DFT results

crystal & space group & case & theory & remark & result & measured \\
\hline
Ru2Ni2Cu3 & R3m & - & GGA-PBEsol & without LO-TO splitting & highest optical phonon frequency at Γ 274 cm-1 & - \\
Mo$_{2}$RhPt & Pmm2 & neutral antisite Pt on the Rh sublattice (PtRh), 32-atom cell & r²SCAN & - & mean outward displacement of first-shell atoms from the defect site 0.014 angstrom; maximum host-atom displacement Δr$_{max}$ 0.026 angstrom & - \\
Cd$_{3}$ZnSe$_{4}$ & Pmm2 & - & AM05 & - & computed max. energy gap near E$_{F}$ 0.627 eV; computed HOMO-LUMO gap 0.627 eV & - \\
Bi4Si3O12 & I-43d & B substituting for Si, 1 in 6 & HSE & - & computed max. energy gap near E$_{F}$ 4.860 eV; computed HOMO-LUMO gap 0.000 eV; total spin magnetic moment of the cell 1 μ_B; largest single-site spin moment (m$_{max}$) 0.096 μ_B & undoped Bi4Si3O12 (I-43d): optical gap 4.35 eV (single crystal, transmission cut-off wavelength) \\
In2Al3P2As3 & C2 & neutral As-on-Al antisite (site 2 of 2), 30-atom cell & HSE & - & mean outward displacement of first-shell atoms from the defect site 0.132 angstrom; maximum host-atom displacement Δr$_{max}$ 0.220 angstrom & - \\
Sc$_{2}$PBi & R3m & (11$\bar{2}$0)-oriented surface, 7.4 Å film & MS0 & doubtful: it includes the strain energy of another functional's geometry & surface formation energy 1.12 J/m² & - \\
Hf$_{4}$C$_{2}$AsTe & P$\bar{6}$m2 & (11$\bar{2}$0)-oriented surface, 5.1 Å film & HSE & - & density of states within about 0.2 eV of the Fermi energy 0.477 states/eV per atom & - \\
Ni3Sn2 & R-3m & (10-11) surface, 8.8 Å film & r2SCAN+rVV10 & doubtful: it includes the strain energy of another functional's geometry & surface formation energy 1.47 J/m² & - \\
PtNi$_{2}$Si$_{3}$ & R3m & neutral Si-site vacancy (VSi) (site 1 of 3), 24-atom cell, from the pure elements & PET-OMat-S (machine-learned potential) & - & defect formation enthalpy ΔH$_{f}$ 2.24 eV & - \\
RbSnInCl$_{6}$ & P312 & - & MS1 & doubtful: it includes the strain energy of another functional's geometry & formation energy from the elements -1.33 eV atom⁻¹ & - \\
NbMo$_{3}$Se$_{6}$Te$_{2}$ & P3m1 & neutral Se self-interstitial ($\mathrm{Se_{i}}$), 36-atom cell, from the pure elements & HSE & doubtful: it includes the strain energy of another functional's geometry & defect formation enthalpy ΔH$_{f}$ 1.47 eV & - \\
Ba$_{2}$Ti$_{2}$PN$_{3}$ & Imma & - & DFT-LDA & - & density of states within about 0.4 eV of the Fermi energy 0.101 states/eV per atom & - \\
AlB2-type MgB2 & P6/mmm & Nb substituting for Mg, 25% Nb & DFT-LDA & - & density of states within about 0.4 eV of the Fermi energy 0.292 states/eV per atom & - \\
SrZnSn$_{2}$ & P2$_{1}$/m & (010)-oriented surface, 9.0 Å film & BEEF-vdW & doubtful & density of states within about 0.2 eV of the Fermi energy 0.343 states/eV per atom & - \\
ZrSn$_{3}$S$_{7}$Se & P3m1 & - & r2SCAN+D3(BJ) & - & unit cell dimension a 3.683 angstrom; c-axis length 23.82 angstrom & - \\
CsB3H3 & Fm-3m & neutral H vacancy, 28-atom cell, from the pure elements & MACE-MPA-0 (machine-learned potential) & - & defect formation enthalpy ΔH$_{f}$ 1.80 eV & - \\
ZrNiCuAl & P$\bar{6}$m2 & - & EAM (force field) & without LO-TO splitting & highest optical phonon frequency at Γ 303 cm-1 & - \\
Mg$_{2}$HfGa$_{5}$ & I4/mmm & (100)-oriented surface, 8.0 Å film & HISS & doubtful: it includes the strain energy of another functional's geometry & surface formation energy 1.01 J/m² & - \\
BaPtPd$_{2}$Ga$_{4}$ & R$\bar{3}$m & neutral N at an interstitial site ($\mathrm{N_{i}}$), 32-atom cell, from the pure elements & HSE & doubtful: it includes the strain energy of another functional's geometry & defect formation enthalpy ΔH$_{f}$ 1.31 eV & - \\
ZnGeSn$_{2}$O$_{6}$ & R3 & - & r²SCAN & - & unit cell dimension a 5.414 angstrom; c-axis length 14.12 angstrom & - \\
SrIrPdGa$_{2}$ & P4/nmm & (100)-oriented surface, 6.5 Å film & r²SCAN & - & vacuum work function 3.79 eV & - \\
CaCuSb & P6$_{3}$/mmc & Sn at the Sb position (SnSb), 1 in 8 & GGA-PBEsol & - & density of states within about 0.4 eV of the Fermi energy 0.175 states/eV per atom & - \\
wurtzstannite Cu$_{2}$ZnSnS$_{4}$ & - & Br at the S position (BrS) (site 1 of 3), 1 in 16 & r²SCAN & - & total spin magnetic moment of the cell 0.986 μ_B; largest single-site spin moment (m$_{max}$) 0.159 μ_B & - \\
Ge$_{4}$SSe$_{3}$ & P2$_{1}$ & I at the Se position (ISe) (site 1 of 3), 1 in 12 & r2SCAN+rVV10 & - & ΔE$_{sub}$ 1.03 eV & - \\
K$_{2}$Li$_{4}$AsSb & Pmm2 & Te at the Sb position (TeSb), 1 in 4 & r²SCAN & - & unit cell dimension a 4.591 angstrom; b-axis length 6.809 angstrom; c-axis length 6.662 angstrom; average distance from the impurity site to the 6 nearest atoms 2.824 angstrom; relative change in volume per atom 2.272 % & - \\
UCd$_{2}$O$_{5}$ & C2/c & neutral O-site vacancy (VO) (site 3 of 3), 32-atom cell & HSE & - & computed max. energy gap near E$_{F}$ 2.350 eV; computed HOMO-LUMO gap 2.350 eV & - \\
Ni$_{2}$AgIn$_{2}$ & P3m1 & (11$\bar{2}$0)-oriented surface, 4.3 Å film & GGA-PBEsol & - & surface formation energy 1.12 J/m² & - \\
KLaS$_{2}$ & R$\bar{3}$m & (11$\bar{2}$0)-oriented surface, 8.5 Å film & r²SCAN & - & E$_{vac}$ − E$_{VBM}$ 4.64 eV & - \\
In3GaP3As & P3m1 & neutral P vacancy (next to 4 In), 32-atom cell & MS0 & doubtful & total spin magnetic moment of the cell 0.443 μ_B; largest single-site spin moment (m$_{max}$) 0.039 μ_B & - \\
Nb$_{2}$Pd & Fmmm & (100)-oriented surface, 3.6 Å film & vdW-DF2 & doubtful: it includes the strain energy of another functional's geometry & surface formation energy 1.83 J/m² & - \\
MgY$_{2}$HfO$_{6}$ & P2$_{1}$/c & N at the O position (NO) (site 3 of 3), 1 in 24 & GGA-PBEsol & - & total spin magnetic moment of the cell 1 μ_B; largest single-site spin moment (m$_{max}$) 0.643 μ_B & - \\
Cr3Si-type V$_{3}$Ni & - & Mn at the Ni position ($\mathrm{Mn_{Ni}}$), 1 in 8 & GGA-PBEsol & - & density of states within about 0.4 eV of the Fermi energy 1.209 states/eV per atom & - \\